First-principles data

r²SCAN predicts that L12 MnPt<sub>3</sub> ((110) in-plane biaxial strain of +0.8%) has a lowest zone-center optical phonon frequency (negative if imaginary) of 115.0 cm-1.
AM05 predicts that ordered Cd<sub>0.5</sub>Zn<sub>0.5</sub>S (space group R3m) (-2.4% [0001] uniaxial strain, lateral dimensions fixed) has a strain energy of 5.048 meV per atom and a uniaxial stress (tension positive) of -3.060 GPa.
GGA-PBEsol predicts that YRhPt (space group Imma) (at the lattice parameters of LaRhPt) has an electron-phonon coupling strength λ of 0.623 and an electronic MFP λ<sub>e</sub> (T = 300 K) of 2.912 nm.
r²SCAN predicts that InGaV<sub>2</sub>O<sub>8</sub> (space group C2/m) has an enthalpy of formation of -2.31 eV atom⁻¹.
LDA (VWN) predicts that IrCo7 (space group Fm-3m) (on the lattice of IrRh7) has a net spin moment of 1.65 Bohr magnetons per atom.
GGA-PBEsol predicts that Ta<sub>3</sub>AlC<sub>2</sub> (space group P6<sub>3</sub>/mmc) (+0.5% [0001] uniaxial strain) has a lowest zone-center optical phonon frequency (negative if imaginary) of 49.11 cm-1.
GGA-PBEsol predicts that Be<sub>2</sub>Zn<sub>3</sub>Se<sub>4</sub>Te (space group R3m) ((11-20) plane strained biaxially by -3%, remaining dimensions unchanged) (remark: without LO-TO splitting) has a maximum zone-center phonon frequency (no LO-TO splitting) of 583 cm-1.
HISS gives B2 MnPd (space group Pm-3m) (+1% biaxial strain in the (110) plane) (remark: not the ground state) an average volume per atom of 15.9 Å³/atom. Experimentally, unstrained MnPd (Pm-3m) has a volume of 15.63 Å³/atom (diffraction).
SevenNet-l3i5 (machine-learned potential) gives SrAuIn2Ge (space group I4mm) an enthalpy of formation of -0.46 eV atom⁻¹.
PET-MAD-S 1.6+D3(BJ) (machine-learned potential) gives Cu<sub>2</sub>AlInSeSTe<sub>2</sub> (space group P1) a bulk modulus B<sub>0</sub> of 60 GPa.
HSE gives NaK<sub>2</sub>I<sub>3</sub> (space group P-3m1) a computed band-gap energy of 4.79 eV.
PET-OMat-S (machine-learned potential) gives quaternary Heusler CrFeCoGe a bulk modulus B<sub>0</sub> of 207 GPa.
DFT-LDA gives Sr<sub>2</sub>ZnPbS<sub>4</sub> (space group P2/m) a conduction-band effective mass of 0.23 mₑ.
WC gives TaAu (space group Cmme) (at a pressure of 20 GPa) a lowest zone-center optical phonon frequency (negative if imaginary) of 66.96 cm-1.
GGA-PBEsol predicts that aluminium orthovanadate (space group F-43m) has an ε<sub>s</sub> of 4.4.
GGA-PBEsol gives gallium(III) antimonide ((111) in-plane biaxial strain of +2.4%) an average volume per atom of 29.5 Å³/atom.
GGA-PBEsol predicts that NaRhS<sub>2</sub> (space group P-3m1) (+2% [11-20] uniaxial strain) (remark: doubtful) has an ε<sub>s</sub> of 14.0.
GGA-PBEsol predicts that AgScTe<sub>2</sub> (space group P-4m2) has a bulk modulus B<sub>0</sub> of 45 GPa.
GFN1-xTB (tight binding) gives GeSn6C (space group P3m1) (-1.2% biaxial strain in the (0001) plane) an average volume per atom of 26.2 Å³/atom.
r²SCAN gives TaCo<sub>2</sub>Al<sub>3</sub> (space group P4/mmm) an a-axis lattice constant of 2.830 Å, a c-axis lattice parameter of 9.718 Å, a ρ<sub>calc</sub> of 8.100 g/cm3, an average distance from each atom to its closest neighbor of 2.510 Å and a mean nearest-neighbour (NN) distance of tantalum for a coordination number of 12 of 2.846 Å.
AM05 predicts that Na3Ba3P2Sb (space group P-62m) (remark: doubtful: it includes the strain energy of another functional's geometry) has an enthalpy of formation of -0.77 eV atom⁻¹.
GW (G₀W₀@r2SCAN) predicts that HfSnO<sub>4</sub> (space group I4<sub>1</sub>/a) has a computed band-gap energy of 5.05 eV.
r²SCAN gives Al<sub>2</sub>GeSe (space group I-42d) ((001) plane strained biaxially by +3%, remaining dimensions unchanged) a strain energy of 17.69 meV per atom and an average in-plane stress (tensile positive) of 3.738 GPa.
r²SCAN gives Na<sub>2</sub>BaSiTe<sub>4</sub> (space group I-42m) a direction-averaged optical dielectric constant of 5.436 and a directionally averaged long-wavelength refractive index of 2.332.
GGA-PBEsol predicts that KAuS<sub>3</sub> (space group C2/c) has an enthalpy of formation of -0.45 eV atom⁻¹.
SOGGA predicts that TiZrBi (space group I4/mmm) has an average volume per atom of 21.4 Å³/atom.
EAM (force field) predicts that Ti<sub>3</sub>W (space group Immm) has an average volume per atom of 17.2 Å³/atom.
HSE03+SOC gives CaScNi2As2 (space group P-3m1) (on the lattice of CaYNi2As2) a computed band-gap energy of 0.00 eV.
HSE gives Zn<sub>7</sub>S<sub>4</sub>Te<sub>3</sub> (space group R3m) a computed band-gap energy of 1.14 eV.
WC predicts that MgZn2Se2Te (space group Cm) (remark: doubtful: it includes the strain energy of another functional's geometry) has an enthalpy of formation of -0.70 eV atom⁻¹.
SevenNet-l3i5 (machine-learned potential) gives RbCsHg<sub>2</sub>As<sub>2</sub> (space group P-3m1) a bulk modulus B<sub>0</sub> of 23 GPa.
HSE predicts that BiSeO (space group I4/mmm) has a conduction-band effective mass of 0.28 mₑ.